Calculated properties

Sr3Li2Mg2P4 (P-3m1) by HSE06 -> Debye temperature derived from elastic moduli 432.3 K
InGa3Sb3As (Pmm2) by SOGGA -> lowest ω_opt(Γ) (< 0 if imaginary) 36.05 cm⁻¹
Ruddlesden-Popper Sr2MnO4, ε_biax = +2.4% in the (100) plane by SevenNet-l3i5 (machine-learned potential) (remark: not the ground state) -> lowest ω_opt(Γ) (< 0 if imaginary) 103.4 cm⁻¹
MgCdTe2 (R3m) by BEEF-vdW -> calculated bandgap energy 1.23 eV
InGaS3 (Cmc2_1), -1% uniaxial deformation along [100] by PBE0-1/3 -> calculated minimum vertical band gap 4.267 eV [experiment: unstrained InGaS3 (P61): band gap = 2.73 eV (imaging spectroscopic ellipsometry)]
NbS (I41md) by r2SCAN -> electrical resistivity at 300 K 36.0 uOhm cm
W6SiAs (Pm-3), on the lattice of V6SiAs by BLYP -> calculated bandgap energy 0.00 eV
ScZrW4 (F-43m), ε_biax = -0.75% in the (111) plane by vdW-DF3-opt2 -> density of states within about 0.2 eV of the Fermi energy 0.669 states/eV per atom, strain energy 2.259 meV/atom, average in-plane normal stress (+ tensile, − compressive) -2.655 GPa
W3Rh2Pt (P4/mmm) by PBEsol -> enthalpy of formation -0.21 eV/atom
Mg2Pb2SnS5 (R3m), at 3 GPa by HSE06 -> V/N 21.6 Å^3/atom
ZrWN (P31m) by r2SCAN -> density of states within about 0.2 eV of the Fermi energy 0.301 states/eV per atom
CuGeAsTe (R3m) by LDA -> density of states within about 0.2 eV of the Fermi energy 0.288 states/eV per atom, mean Fermi speed 4.593 10⁵ m/s, Voigt–Reuss–Hill shear modulus 19.39 GPa, polycrystalline Young's modulus (Hill) 53.06 GPa, single-crystal elastic constant C11 88.76 GPa, single-crystal elastic constant C12 64.39 GPa
Mg2SiGeAs4 (I-4) by r2SCAN+rVV10 -> enthalpy of formation -0.38 eV/atom
4H-elemental silver (P6_3/mmc), -1.2% uniaxial deformation along [11-20] by HSE06 (remark: without LO-TO splitting) -> highest-frequency Γ mode without LO–TO splitting 151 cm⁻¹
Sr2Hg4AlInSi2 (C2) by rMS-RPBEl -> enthalpy of formation -0.28 eV/atom
Ti2ZnIn (P4/mmm) by HSEsol -> Debye temperature derived from elastic moduli 391.8 K